{"formula": "CuGeAsTe", "sg": "No. 31", "xc": "r²SCAN+rVV10", "bulk modulus B [GPa]": 66}
{"formula": "IrSr₃", "sg": "No. 62", "xc": "vdW-DF-cx", "volume per atom [Å^3/atom]": 33.7}
{"formula": "monoclinic MoGd₂O₆", "xc": "r²SCAN+U", "remark": "the magnetic order is undecided", "largest atomic magnetic moment [μ_B]": 6.84, "μ_0M_s [T]": 0.00, "energetic preference for ferromagnetism over the lowest-lying alternative ordering [meV per magnetic atom]": -2}
{"formula": "Nb₂Hf₃B₆", "sg": "No. 65", "case": "(131) surface", "xc": "r²SCAN", "E_vac − E_F [eV]": 4.02}
{"formula": "Zr₂CN", "sg": "No. 166", "case": "(101̄4) surface", "xc": "the study of adsorption in HSE06+D4 (starting from r²SCAN's structures)", "ΔE_O* (HSE06+D4) [eV]": -0.07}
{"formula": "Cu2GeTe3", "sg": "Cc", "xc": "r²SCAN+rVV10", "volume per atom [Å^3/atom]": 26.4}
{"formula": "AlCdAgTe₃", "sg": "No. 122", "xc": "r²SCAN+rVV10", "elastic shear modulus [GPa]": 16, "Young's modulus of elasticity [GPa]": 42}
{"formula": "CuIr₂Tb₂", "sg": "No. 71", "xc": "r²SCAN", "formation energy [eV atom⁻¹]": -0.75}
{"formula": "GaCuTeSe", "sg": "No. 9", "xc": "DD-r²SCANH with spin-orbit coupling", "computed band gap [eV]": 1.08, "lab value": "GaCuTeSe (I-42d): band gap = 1.5 eV (film, optical transmittance and reflectance)"}
{"formula": "HfNbNi6", "sg": "P-6m2", "case": "(0001) surface", "xc": "r²SCAN", "E_ad (intact H₂O, r2SCAN) [eV]": -0.97}
{"formula": "FeYSi", "sg": "No. 129", "xc": "r²SCAN+rVV10", "volume per atom [Å^3/atom]": 18.2}
{"formula": "Pb₃Ca₂O₈", "sg": "No. 12", "xc": "r²SCAN", "formation energy [eV atom⁻¹]": -1.71}
{"formula": "SnPtLa₃", "sg": "No. 62", "xc": "r²SCAN+rVV10", "remark": "the magnetic order is undecided", "largest atomic magnetic moment [μ_B]": 0.11, "μ_0M_s [T]": 0.06, "magnitude of the spin polarization at the Fermi level [%]": 13}
{"formula": "SnPdHo", "sg": "No. 62", "case": "(101) surface", "xc": "r²SCAN", "surface energy γ [J/m2]": 1.10}
{"formula": "GaAgTeSe", "sg": "No. 24", "case": "interstitial Cl", "xc": "r²SCAN+rVV10, against HSE06's band edges", "donor ionisation energy (E_C − E_D) [eV]": 0.62, "acceptor level above the VBM [eV]": 0.70, "ionisation energy of the defect's deepest level with respect to the closer band edge [eV]": 0.62}
{"formula": "eta carbide (Fe₂C)", "xc": "r²SCAN", "ρ [g cm⁻³]": 7.24, "energy relative to the most stable decomposition products [meV/atom]": 199, "cohesive energy E_c [eV atom⁻¹]": 5.45, "electronic DOS g(E_F) [per eV per atom]": 0.53, "lab value": "Fe2C (phase not stated): density = 7.185 g/cm³ (X-ray)"}
{"formula": "CaSr₃O₄", "sg": "No. 221", "xc": "PBE0", "magnetization M [μB/atom]": 0.00}
{"formula": "IrNbSi", "sg": "No. 62", "case": "(112) surface", "xc": "r²SCAN", "surface energy γ [J/m2]": 2.43}
{"formula": "Ag₅Ba", "sg": "No. 191", "xc": "r²SCAN+rVV10", "formation energy [eV atom⁻¹]": -0.15}
{"formula": "Nd11Ir4In9", "sg": "Cmmm", "case": "neutral Nd vacancy, Nd-rich", "xc": "r²SCAN", "formation energy E_f [eV]": 1.89}
{"formula": "Ir₆Y₁₇LaO₃₆", "sg": "No. 1", "xc": "r²SCANh", "magnetization M [μB/atom]": 0.00}
{"formula": "Ir₃ScB₂", "sg": "No. 191", "case": "(112̄1) surface", "xc": "r²SCAN", "E_vac − E_F [eV]": 4.95}
{"formula": "Ca7Sb3O2", "sg": "I4/mmm", "xc": "r²SCAN+rVV10", "ρ [g cm⁻³]": 3.93, "energy relative to the most stable decomposition products [meV/atom]": 50, "cohesive energy E_c [eV atom⁻¹]": 4.33, "electronic DOS g(E_F) [per eV per atom]": 0.29}
{"formula": "ZrYN₂", "sg": "No. 166", "case": "interstitial Ga", "xc": "r²SCAN", "remark": "with one N atom pushed out of its site", "Ga binding energy (one added atom) [eV]": -7.16, "excess volume of the cell with one added Ga atom over the pristine cell [Å³]": 27.6}
{"formula": "Al₃NiTi₂", "sg": "No. 194", "xc": "r²SCAN, for its lowest face", "surface energy γ [J/m2]": 1.81, "WF [eV]": 4.05}
{"formula": "HgNiZr", "sg": "No. 63", "xc": "r²SCAN", "elastic shear modulus [GPa]": 45, "Young's modulus of elasticity [GPa]": 120}
{"formula": "Sn₃HgSbAs", "sg": "No. 11", "xc": "r²SCAN+rVV10", "surface energy of the most stable facet and termination [J/m2]": 0.44, "Φ (lowest-energy face, lowest-energy termination) [eV]": 4.45}
{"formula": "CsCl-type iron monosilicide", "xc": "GGA-PBEsol", "volume per atom [Å^3/atom]": 10.2}
{"formula": "Mg5In2Se8", "sg": "P-3m1", "xc": "r²SCAN+rVV10", "ρ [g cm⁻³]": 4.66, "energy relative to the most stable decomposition products [meV/atom]": 13, "cohesive energy E_c [eV atom⁻¹]": 3.59}
{"formula": "Al₁₆Ag₁₅NaSe₈S₂₄", "sg": "No. 1", "xc": "r²SCANh", "computed band gap [eV]": 3.01}
{"formula": "In₄AsSe₃", "sg": "No. 139", "case": "neutral Se vacancy", "xc": "r²SCAN+rVV10", "total magnetic moment difference (cell with one vacancy minus perfect cell) [μ_B]": 0.00}
{"formula": "Cu12As4S13", "sg": "I-43m", "xc": "r²SCAN", "volume per atom [Å^3/atom]": 18.0, "lab value": "volume = 18.24 Å³/atom (diffraction)"}